Q: What does ωB97X give for MgCu2SiS4 in I-42m (+0.75% biaxial strain in the (001) plane)?
A: The computed lowest direct band-gap energy E_dir is 7.734 eV.
Experimentally, unstrained MgCu2SiS4 (orthorhombic, Pmn21) has a band gap of 3.2 eV.

Task: estimate the HSE06 hybrid DFT result for monoclinic Cu2CdSnSeTe3 in Cm (-1.5% axial strain in the [010] direction).
Answer: mean atomic volume 28.8 A^3/atom

Task: estimate the DFT (PBEsol) result for orthorhombic Ba2ZnAs2 in Ibam.
Answer: formation energy per atom -0.97 eV/atom

Task: estimate the PET-OMat-S (machine-learned potential) result for tetragonal ordered Zr1.5Ti0.5AgCu in I4mm.
Answer: S-wave velocity of the polycrystalline material 2.389 km/s and Debye temperature from elastic constants 303.0 K

Q: What does r2SCAN meta-GGA give for rhombohedral CdAlSbS in R3m?
A: The a-axis length is 4.283 angstrom, the lattice constant c is 20.65 angstrom, the volumetric mass density is 4.453 g cm⁻³, the ⟨d_NN⟩ is 2.463 angstrom and the mean nearest-neighbour (NN) separation for sulfur is 2.291 angstrom.

Task: estimate the DFT (PBEsol) result for triclinic CdInAlSe3Te in P1 (+3.6% [100] uniaxial strain, lateral dimensions fixed) (remark: doubtful).
Answer: ε(0) 11.0

Task: estimate the PET-OMat-S (machine-learned potential) result for cubic Li3TaTe4 in P-43m.
Answer: lowest zone-center optical phonon frequency (negative if imaginary) 31.07 cm^-1, mean κ_lat (T = 300 K) 0.596 W/(m K) and κ_l,avg (300 K, no isotope scattering) 0.600 W/(m K)

Q: What does r2SCAN+D3(BJ) give for rhombohedral TaS2 in R-3m (-2.4% axial strain in the [1-100] direction) (remark: without LO-TO splitting)?
A: The highest-frequency Γ mode without LO–TO splitting is 386 cm^-1.
As measured, unstrained TaS2 (2H, P63/mmc) has a highest zone-centre phonon of 400 cm⁻¹ (Raman spectroscopy).

Q: What does r2SCAN meta-GGA give for monoclinic Mg2Si2P3Bi in C2?
A: The mean atomic volume is 23.3 A^3/atom.

Task: estimate the r2SCAN meta-GGA result for tetragonal CaLa2InO in P4/mmm.
Answer: density of states N(E) averaged over approximately E_F ± 0.4 eV 0.541 states/eV per atom

Task: estimate the DFT (PBEsol) result for L12 PtPd3.
Answer: computed energy gap 0.00 eV

Q: What does HISS give for tetragonal GdVO4 in P4/nbm (-3% [110] uniaxial strain, lateral dimensions fixed)?
A: The lowest zone-center optical phonon frequency (negative if imaginary) is 112.9 cm^-1.

Q: What does MS2 give for monoclinic InAl2N2P in Cm?
A: The computed energy gap is 0.00 eV.

Q: What does HSE06 hybrid DFT give for zinc-blende CdSe in F-43m?
A: The computed energy gap is 1.53 eV.
Experiment gives CdSe (F-43m) a band gap of 1.7 eV (zincblende, 300 K).

Task: estimate the PET-OMAD-S (machine-learned potential) result for orthorhombic ordered Mg0.25Zn0.75Se0.5Te0.5 in Amm2.
Answer: Hill shear modulus 20.61 GPa, isotropic Young's modulus in the Voigt–Reuss–Hill (VRH) scheme 54.32 GPa, Voigt-Reuss-Hill Poisson ratio ν_VRH 0.318, v_L (polycrystal) 3.922 km/s, S-wave velocity of the polycrystalline material 2.025 km/s and Debye temperature from elastic constants 227.3 K

Q: What does M08-SO give for NaAlP2Se3S3 in P1?
A: The computed lowest direct band-gap energy E_dir is 5.673 eV.